Q: What does PBE give for CoCu (P3m1) (-0.75% biaxial strain in the (0001) plane)?
A: The theoretical electronic band gap is 0.00 eV.

Q: What does PBE give for cubic TiZrBa$_{2}$O$_{6}$ (Fm$\bar{3}$m, #225)?
A: The theoretical electronic band gap is 2.27 eV.
In the lab, TiZrBa2O6 (alloy, Pm-3m) shows a band gap of 3.3 eV (diffuse reflectance).

Q: What does PBE0 give for tetragonal Ti$_{2}$SrBaO$_{6}$ (P4/mmm, #123) (+1% [001] uniaxial strain, lateral dimensions fixed)?
A: The theoretical electronic band gap is 3.96 eV.
Experiment gives Ba0.5Sr0.5TiO3 (alloy, Pm-3m) an optical gap of 3.05 eV (film, spin-coated at 5500 rpm on Si, annealed at 850 C, Tauc plot from reflectance).

Task: estimate the HSE06 result for monoclinic Sc$_{3}$Li$_{2}$NaN$_{3}$Cl$_{3}$ (Cm, #8) ((010)-plane biaxial strain: +2.4%, cell clamped out of plane).
Answer: theoretical electronic band gap 4.71 eV

Task: estimate the PBEsol result for orthorhombic SrSi (Cmcm, #63) (with the lattice vectors of CaSi).
Answer: theoretical electronic band gap 0.00 eV

Task: estimate the GW (G0W0 from PBE) result for S (P3121).
Answer: theoretical electronic band gap 4.32 eV
Experimentally, S (orthorhombic, Fddd) has a band gap of 2.6 eV.

Task: estimate the PBE result for CoRu2Si6 (P-3m1) (on the lattice of CoNi2Si6).
Answer: theoretical electronic band gap 0.00 eV

Task: estimate the PBE0@PBE result for LiAlO2 (P41212) (+1.6% biaxial strain in the (001) plane, other dimensions held).
Answer: theoretical electronic band gap 7.02 eV

Task: estimate the PBE+D3(BJ) result for trigonal ordered Sn$_{0.8}$Ge$_{0.2}$Se$_{2}$ (P$\bar{3}$m1, #164) (ε_[1$\bar{1}$00] = +2.4%, uniaxial).
Answer: theoretical electronic band gap 0.00 eV

Q: What does B3LYP give for CdCl2-type CoCl$_{2}$ (ε_[11$\bar{2}$0] = -0.8%, uniaxial)?
A: The theoretical electronic band gap is 3.93 eV.
Experiment gives unstrained CoCl2 (R-3m) an optical gap of 3.35 eV (single crystal, charge-transfer absorption edge).

Q: What does HSE06 give for trigonal YbMg$_{2}$SbBi (P3m1, #156) (ε_[0001] = -2.25%, uniaxial) (remark: 4f levels left out)?
A: The theoretical electronic band gap is 0.97 eV.

Q: What does PBE+D3 give for AuBr (P42/ncm) (-2.4% biaxial strain in the (001) plane)?
A: The theoretical electronic band gap is 1.34 eV.

Task: estimate the HSE06 result for hexagonal Sn$_{2}$CsAsBr$_{2}$ (P$\bar{6}$m2, #187) (remark: doubtful: the step to a band edge, which was taken from another method's bands, may not hold here).
Answer: theoretical electronic band gap 0.00 eV

Q: What does HSE06@PBE give for cubic Ag$_{3}$NaI$_{4}$ (P$\bar{4}$3m, #215)?
A: The theoretical electronic band gap is 2.90 eV.

Task: estimate the HSE06@PBE result for rhombohedral KO$_{3}$Cl (R3m, #160).
Answer: theoretical electronic band gap 6.87 eV
Experiment gives KO3Cl (P21/m) a band gap of 8.0 eV (reflection and photoemission yield spectra).

Q: What does r²SCAN give for rhombohedral GeSi$_{11}$ (R3, #146)?
A: The theoretical electronic band gap is 0.60 eV.

Task: estimate the PBE result for B2 AlIr (ε_[111] = -3%, uniaxial).
Answer: theoretical electronic band gap 0.00 eV

Task: estimate the LDA result for ScGa2AlO6 (R3) (+1.5% biaxial strain in the (0001) plane).
Answer: theoretical electronic band gap 3.34 eV

Q: What does PW91+SOC give for orthorhombic AgW (Cmmm, #65) (remark: doubtful: it relaxed to a cell whose proportions differ from the given one's by over 8%)?
A: The theoretical electronic band gap is 0.00 eV.

Q: What does HSE06 give for BeLa2Sb2S (P-6m2)?
A: The theoretical electronic band gap is 0.80 eV.

Task: estimate the PBEsol result for hexagonal CuMg$_{2}$ (P6$_{2}$22, #180).
Answer: theoretical electronic band gap 0.00 eV
When CuMg2 (Fddd) is measured, the band gap is 0 eV (metallic, no gap).

Task: estimate the LDA result for monoclinic AlGa$_{5}$P$_{6}$ (Pm, #6) (under biaxial strain of +3% in the (001) plane).
Answer: theoretical electronic band gap 0.96 eV

Q: What does LAK give for CdZn3S4 (P3m1)?
A: The theoretical electronic band gap is 2.45 eV.
Experiment gives Cd0.25Zn0.75S (alloy, P63mc) a band gap of 3.2 eV (film, optical absorption).

Q: What does PW91 give for tetragonal BaFI (P4/nmm, #129) (with the lattice vectors of BaFBr)?
A: The theoretical electronic band gap is 3.67 eV.

Q: What does PBE0 give for monoclinic Al$_{2}$Mg$_{3}$N$_{4}$ (C2/c, #15) (ε_[001] = -1.5%, uniaxial)?
A: The theoretical electronic band gap is 4.68 eV.

Q: What does HSEsol give for a sheet of InCuS$_{2}$?
A: The theoretical electronic band gap is 2.35 eV.

Task: estimate the LDA result for rhombohedral ordered PbS$_{0.5}$Te$_{0.5}$ (R$\bar{3}$m, #166).
Answer: theoretical electronic band gap 0.28 eV

Task: estimate the r2SCAN+rVV10 result for cubic GeTe (Fm-3m).
Answer: theoretical electronic band gap 0.22 eV
Experimentally, GeTe (distorted rock salt, R3m) has a band gap of 0.6 eV.

Task: estimate the HSE06@PBE result for rhombohedral Ga$_{7}$P$_{4}$As$_{3}$ (R3, #146) (under biaxial strain of +0.5% in the (0001) plane).
Answer: theoretical electronic band gap 1.96 eV

Task: estimate the HSE06 result for tetragonal W$_{2}$SrBaO$_{8}$ (I$\bar{4}$, #82) ((001)-plane biaxial strain: +2.25%, cell clamped out of plane).
Answer: theoretical electronic band gap 5.92 eV

Task: estimate the WC result for RuCo2NiSi4 (R-3m).
Answer: theoretical electronic band gap 0.00 eV

Task: estimate the GW (G0W0 from PBE) result for orthorhombic Mg$_{3}$PAs (Pmm2, #25) (under biaxial strain of -1.5% in the (010) plane).
Answer: theoretical electronic band gap 1.86 eV